DFT results

- Al3As3InSb [R3m]: r2SCAN meta-GGA hole mass (harmonic mean over directions) 0.229 m_e
- RuIr5 [Cmmm]: MS-PBEl density of states within about 0.4 eV of the Fermi level 0.856 states/eV per atom
- Be2Se5TeZn4 [Cm]: PBE0+SOC energy of mixing from BeZn2Te3 and BeZn2Se3 in the P3m1 structure 32.65 meV/atom
- Chevrel-phase Mo3Se4, W_Mo center, site fraction 1/12: HSE06 hybrid DFT (remark: doubtful: the cell isn't fully relaxed) calculated widest gap near the Fermi level 1.379 eV, calculated gap between filled and empty levels 0.117 eV [experiment: undoped Mo3Se4 (Chevrel phase, R-3): band gap 0 eV (a metal, no gap)]
- AgAl3As2Se2 [P-4m2]: PET-MAD-S 1.6 (machine-learned potential) elastic constant C44 32.82 GPa, Poisson's ratio (Hill average) 0.301
- MoS2SeTe5VW2 [P1]: DFT-LDA (remark: doubtful: it includes the strain energy of another functional's geometry) energy of mixing from W2Mo2S2Te5Se and W2V2S2Te5Se in the Cm structure 2.699 meV/atom
- intermetallic ScRhAu2 [I-4m2], Cu_Au center (site 2 of 2), site fraction 1/16: GGA-PBEsol substitution energy 0.6 eV
- HfPtSe2Te2 [Cm], sheet, thickness of 2 layers: r²SCAN+D3(BJ)-ATM (remark: doubtful) ionization potential 5.1 eV
- intermetallic Nb2CoIrPb2 [P-4m2]: r2SCAN meta-GGA volume 20 Å³ per atom
- intermetallic Zr2Zn3Al3 [Pmmm]: r2SCAN meta-GGA volume 17 Å³ per atom
- intermetallic Ti3Ni4 [R-3], Fe_Ni center (8-fold site), site fraction 1/16: HSE12s density of states within about 0.4 eV of the Fermi level 0.509 states/eV per atom
- 8H-SiC [P63mc], Ir substituting for Si (site 3 of 4), 12.5% Ir: GGA-PBEsol (remark: doubtful) net spin moment of the cell 0.098 μB, largest spin moment on one atom 0.077 μB
- SSnTe [R3m], Sn_Te[0] center (3-fold site), simulation box of 24 atoms: r2SCAN meta-GGA density of states within about 0.4 eV of the Fermi level 0.330 states/eV per atom
- intermetallic TaCo3 [I4/mmm]: GGA-PBEsol volume 12 Å³ per atom [experiment: TaCo3 (Pm-3m): volume 12.36 Å³/atom (diffraction)]
- CrFe4Ir [F-43m], Pt substituting for Ir, 1 in 4: r2SCAN meta-GGA density of states within about 0.4 eV of the Fermi level 0.830 states/eV per atom, spin polarisation near the Fermi level 35.38 %, net spin moment of the cell 61.46 μB, largest spin moment on one atom 3.272 μB
- PuO2 [Fm-3m], neutral O interstitial, 24-atom cell, Pu-rich: r2SCAN meta-GGA formation energy 5.6 eV
- MgSc2ZrO (magnesium scandium zirconium oxide) [P2/m], F_O center, site fraction 1/6: r2SCAN meta-GGA density of states within about 0.4 eV of the Fermi level 0.644 states/eV per atom
- intermetallic LiSrBi [Pnma], (100) surface, 12.1 Å slab: HSEsol (remark: doubtful: the cells may differ in a second way, such as a distortion that only some of them made, so their differences needn't come from the stated change) calculated band gap 0.9 eV
- Cs2GeSe4 [P-1], v_Ge[0] center, simulation box of 28 atoms: r2SCAN meta-GGA mean outward shift of the defect site's first shell of neighbours -0.600 Å, largest shift of a host atom 2.040 Å
- RuPtP (ruthenium platinum phosphide) [F-43m], (110) surface, 15.7 Å slab: HSE06 hybrid DFT (remark: doubtful) density of states within about 0.2 eV of the Fermi level 0.342 states/eV per atom
- Ag2Cu2O6Te [C2/m], (010) surface, 8.8 Å slab: GGA-PBEsol (remark: not the ground state) surface energy 0.8 J/m²
- InAlP2 [P-4m2], neutral P-on-In antisite, 32-atom cell, from the pure elements: r2SCAN meta-GGA formation energy 2.8 eV
- intermetallic Sr4Au3Bi [I4/mmm]: WC density of states within about 0.4 eV of the Fermi level 0.514 states/eV per atom
- CuInO3 (copper indium oxide) [R3m], F_O center (site 3 of 3), site fraction 1/21: HSE06 hybrid DFT (remark: doubtful: it includes the strain energy of another functional's geometry) substitution energy -1.3 eV